Simulation summary

Crystal & Symmetry & Case & Functional & Theoretical VBM–CBM gap [eV] & measured \\
\hline
Sc₃Ni₄Zn₂ & C2/m & lattice parameters set to Sc₃Pd₄Zn₂ values & DFT (LDA) & 0.00 & - \\
MgHf₂Ni₉ & P4/mmm & +2.4% biaxial strain in (001), no Poisson relaxation & DFT-PBEsol & 0.00 & - \\
LiTaPt₂ & P4/mmm & - & DFT-HSE06 & 0.00 & - \\
Au₄Pt₃ & Imm2 & - & GAM & 0.00 & - \\
Ga₃AlN₂Sb₂ & Pm & - & DFT-HSE06 & 0.00 & - \\
scheelite-type CaMoO4 & I41/a & +6.75% shear strain between [110] and [001] & evGW0@r2SCAN & 6.08 & unstrained CaMoO4 (I41/a): band gap = 4.76 eV (single crystal, optical absorption edge) \\
stannite Cu2HgGeS4 & I-42m & +1% uniaxial strain along [100] & DFT-r2SCAN & 0.28 & unstrained Cu2HgGeS4 (high-temperature orthorhombic, Pmn21): band gap = 1.6 eV \\
Ti2CuAl & Pmmm & at 16 GPa & DFT-PBEsol & 0.00 & - \\
B2Sc3N4P & I-4m2 & - & DFT-HSE06 & 1.27 & - \\
KMgBiBr₆ & P312 & pressure: 3 GPa & TASK & 4.65 & - \\
ScPd4ZnGa2 & Immm & - & DFT-r2SCAN & 0.00 & - \\
C₁₀H₁₀O₄Te₂ & P-1 & pressure: 1.5 GPa & GW (G0W0@r2SCAN) & 4.34 & - \\